## rock salt ScC, (001) surface, 18.5 Å film
WC results
calculated energy band gap: 0.00 eV
experimental value: bulk ScC (Fm-3m): band gap 0 eV (a metal, no gap)

## cubic NbNaO3
HSE06@PBE results
calculated energy band gap: 3.49 eV
experimental value: optical gap 3.29 eV (cubic, powder, polymerised gel synthesis, UV-visible absorption)

## NiAs-type NiTe in P63/mmc, (10-10) surface, 3.4 Å film
WC results
calculated energy band gap: 0.00 eV

## wurtzite GaP in P63mc, (10-10) surface, 6.7 Å film
PBE+D3(BJ) results
calculated energy band gap: 1.56 eV
experimental value: GaP (P63mc): band gap 2.19 eV (nanostructure, film, 10 K, photoluminescence excitation)

## ε-FeSi, (001) surface, 11.2 Å film
GGA-PBE results
remark: doubtful
calculated energy band gap: 0.00 eV
experimental value: bulk FeSi (cubic B20, P213): band gap 0.07 eV (single crystal, infrared reflectivity)

## WSeTe in No. 164
LDA (VWN) results
calculated energy band gap: 0.50 eV

## hcp Re in P63/mmc, (0001) surface, 11.1 Å film
GGA-PBEsol results
calculated energy band gap: 0.00 eV
experimental value: bulk Re (P63/mmc): band gap 0 eV (a metal, no gap)

## In2SeS in No. 160, ultrathin sheet, 2 layers
DFT-LDA results
calculated energy band gap: 1.09 eV

## Al5P2As3 in I-4m2, (100) surface, 4.0 Å film
HSE results
calculated energy band gap: 2.83 eV

## Nb2MoN3 in Cmcm, (100) surface, 4.4 Å film
DFT-LDA results
calculated energy band gap: 0.00 eV

## PtS2 in P-3m1, sheet, 2 layers
HSEsol results
calculated energy band gap: 1.44 eV
experimental value: PtS2 (1T layered, P-3m1): band gap 1.03 eV (few layers, film, 3.8 nm, 77 K, STS)

## LiNbO3-type TaLiO3, (11-20) surface, 5.1 Å film
HSE06@PBE results
calculated energy band gap: 5.67 eV
experimental value: bulk TaLiO3 (R3c): band gap 4.8 eV (powder, UV-vis diffuse reflectance)